Calculated properties

| Crystal | Space group | System | Functional | Volume [Å³/atom] | measured |
|---|---|---|---|---|---|
| hexagonal FeGe | - | - | MACE-MPA-0 (machine-learned potential) | 14.2 | FeGe (P213): volume 12.89 Å³/atom (diffraction) |
| PdAg | Pmmn | - | DFT-PBEsol | 15.5 | - |
| GaAlAs2 | P3m1 | +1.5% biaxial strain in the (0001) plane | DFT-PBEsol | 23.3 | - |
| Ga₂Al₃Sb₅ | I-4m2 | - | r2SCAN+SOC | 29.2 | - |
| IrSbP | P2₁/c | - | SevenNet-0 (machine-learned potential) | 19.2 | - |
| Sc₂OS | R-3m | - | r2SCAN-L | 14.2 | - |
| AgPbTeF | P4/nmm | pressure: 3 GPa | SevenNet-l3i5 (machine-learned potential) | 22.1 | - |
| TlGaSSe | P6₃mc | (0001)-plane biaxial strain: +3.6% | rVV10 | 28.3 | - |
| Pd₂GaAl₂ | C2/m | - | DFT (r2SCAN) | 16.0 | - |
| CaMgBiBr | R-3m | - | HSE06+D3 | 31.0 | - |
| KNi2Se2 | I4/mmm | at 8 GPa | mBEEF | 17.7 | KNi2Se2 (I4/mmm) at ambient pressure: volume 20.49 Å³/atom (diffraction) |
| LaYCuZn | P4mm | - | WC | 22.4 | - |
| Sr₄SbTe₂Cl | I4/mmm | (100)-plane biaxial strain: -2.4% | SevenNet-0+D3(BJ) (machine-learned potential) | 34.1 | - |
| InP | P4₂/mnm | - | hybrid DFT (HSE06) | 27.1 | InP (F-43m): volume 25.27 Å³/atom (diffraction) |
| Cu₂Au | Cmcm | - | DFT-PBEsol | 13.3 | - |
| A15 Nb₃In | - | (110)-plane biaxial strain: +0.5% | hybrid DFT (HSE06) | 18.5 | unstrained Nb3In (Pm-3n): volume 18.64 Å³/atom (diffraction) |